At the HSE06 level, SrYScTe4 (P2/m) shows a theoretical least direct gap of 1.08 eV. At the Boltzmann equation in r2SCAN+U level, K₂NiO₂ (I4/mmm, No. 139) (remark: without scattering by spins) shows a ratio of the best direction's lattice thermal conductivity to the worst's at 300 K by the Boltzmann equation in r2SCAN+U of 1.46, a lattice thermal conductivity in its worst direction at 300 K by the Boltzmann equation in r2SCAN+U of 3.27 W/(m K), a mean lattice thermal conductivity at 300 K by the Boltzmann equation in r2SCAN+U of 3.77 W/(m K) and a mean lattice thermal conductivity in r2SCAN+U at 300 K in grains of 50 nm of 2.7 W/(m K). At the Boltzmann equation in the hybrid HSE06 level, Ag₂HgGeSe₄ (I4̄2m, No. 121) (temperature: 300) shows a mean width of the phonons, as a share of their frequency, at 300 K by the Boltzmann equation in HSE06 of 8.30 %. At the HSE06 level, YScO₂(O₂) (P2₁/m, No. 11) shows a theoretical band gap of 5.37 eV. According to r²SCAN, the (110) surface of Cs4TeO5 (I4) has a surface energy of 0.24 J/m². According to r²SCAN, Bi₂ZnB₂O₇ (bismuth zinc oxyborate) (Pba2, No. 32) has a hydrostatic piezoelectric coefficient of 3.9 pC/N, a least principal strain coefficient in a field along the polar axis of -1.9 pC/N, a largest piezoelectric shear coefficient of 7.3 pC/N, a largest coupling of a shear thickness vibration of 1.6 % and a sensing figure of a clamped film of 3.5 GV/m. At the r²SCAN level, KZn2(BO3)Br2 (R32) shows a lattice thermal conductivity in its best direction at 300 K by the Boltzmann equation in r2SCAN of 1.30 W/(m K). According to r²SCAN, pyrochlore calcium pyrotantalate has a lattice thermal conductivity in its best direction at 300 K by the Boltzmann equation in r2SCAN of 3.29 W/(m K). According to r²SCAN, beta-manganese monoboride has a bulk modulus of 272 GPa. According to r2SCAN+rVV10, Sn₃Te₂Se (Pnma, No. 62) has a volume of 30.6 Å³ per atom. According to r²SCAN, Y₃Ir₂In₃ (P6̄2m, No. 189) has a net magnetic moment of 0.00 μB per atom. At the r2SCAN+U level, Li₄Mn₃Fe(BO₃)₄ (P1, No. 1) shows a shear modulus of 44 GPa and a Young's modulus of 116 GPa. At the r2SCAN's bands fitted to HSE06's (with spin-orbit coupling) level, MgZn₂S₃ (Cmc2₁, No. 36) shows a band gap of the bands used, in HSE06 with spin-orbit coupling of 3.81 eV. At the r²SCAN level, the (0001) surface of Pd6Te (R-3m) shows a surface energy of 1.00 J/m². According to AMSET without the carriers' screening of phonons (r2SCAN's bands fitted to HSE06's, with spin-orbit coupling), Ba₃Sn₂P₄ (P2₁/c, No. 14) has a share of polar phonons in the pure crystal's scattering of holes at 900 K of 96 %, a ratio of the best axis's peak power factor with holes at 900 K by AMSET to the worst axis's at that doping of 3.0, a peak power factor with holes at 900 K by AMSET along the best axis of 5.2 μW/(cm K²), a conductivity with 10¹⁹ holes per cm³ at 900 K by AMSET of 2 S/cm and a mobility with 10¹⁹ holes per cm³ at 900 K by AMSET of 1 cm²/(V s). According to HSE06, on the structure from r2SCANh, PbGa₂O₅ (Cmcm, No. 63) has an electronic permittivity in HSE06 of 4.18. According to r²SCAN, the BaCa₂P₂ (101̄2) surface (P3̄m1, No. 164) has a surface energy of 0.62 J/m². At the r2SCAN+rVV10 level, the In₂PbTe (102) surface (I4̄2d, No. 122) shows a surface energy of 0.41 J/m². According to r²SCAN, the Y₅SiS₄ (310) surface (I4/m, No. 87) has a surface energy of 0.74 J/m². At the r2SCAN+rVV10 level, the (111) surface of CoAsS (P213) (no spin) (remark: may be polar) shows a surface energy of 1.89 J/m². According to r²SCAN, YAlC (Cmcm) has a shear modulus of 74 GPa and a Young's modulus of 181 GPa. According to HSE06, Sn₂MoO₅ (P2₁/c, No. 14) has a theoretical band gap of 2.20 eV. At the r2SCAN+U level, Ag₂CuMnO₄ (C2/m, No. 12) shows a formation energy of -1.03 eV per atom. At the r²SCAN level, chalcopyrite copper gallium ditelluride (I4̄2d, No. 122) (temperature: 300) shows a lattice thermal conductivity along c at 300 K by the Boltzmann equation in r2SCAN of 11.80 W/(m K). When it is measured, the thermal conductivity is 6.7 W/(m K) (300 K, less the electrons' part, lattice part).